Simulation summary

| formula | space group | case | method | mean atomic volume [Å^3/atom] | experiment |
|---|---|---|---|---|---|
| MgMo0.9W0.1O4 | P2/c, #13 | random substitutional alloy | r2SCAN | 10.9 | - |
| Y0.108Sc0.892N | Fm-3m, #225 | random substitutional alloy | r2SCAN | 11.7 | - |
| Zn0.75Cu0.25O | P63mc | random alloy | r2SCAN | 11.7 | - |
| InGeS3 | P-31m, #162 | - | r2SCAN+rVV10 | 22.5 | - |
| iron(II,III) oxide (Fe3O4) | Imma, #74 | - | r2SCAN+U | 10.7 | Fe3O4 (Fd-3m): volume = 10.56 Å³/atom (diffraction) |
| RuHfP | P-62m, #189 | - | r2SCAN | 14.9 | - |
| Pd4Nb5P4 | I4/m, #87 | - | r2SCAN | 15.0 | volume = 14.86 Å³/atom (295 K, diffraction) |
| AgBi6S9 | C2/m | - | r2SCAN+rVV10 | 25.1 | volume = 25.48 Å³/atom (diffraction) |
| Y0.375Sc0.625AlO3 | Pnma, #62 | random substitutional alloy | r2SCAN | 9.7 | - |
| Ti5Ge0.75Si2.25 | P63/mcm | random alloy | r2SCAN | 15.5 | - |
| Hf0.25Ti0.75P2 | Pnma, #62 | random substitutional alloy | r2SCAN | 14.8 | - |
| Pb2ZrTiO6 | R3m | - | r2SCAN | 13.5 | - |
| GaNi2Ba2 | R-3m, #166 | - | r2SCAN+rVV10 | 28.0 | - |
| TeS0.25O1.75 | P41212, #92 | random substitutional alloy | r2SCAN | 17.1 | - |
| ScGa0.5Si0.5 | Cmcm, #63 | random substitutional alloy | r2SCAN | 19.0 | - |
| Gd1.5Sc0.5O3 | Ia-3, #206 | random substitutional alloy | r2SCAN | 14.7 | - |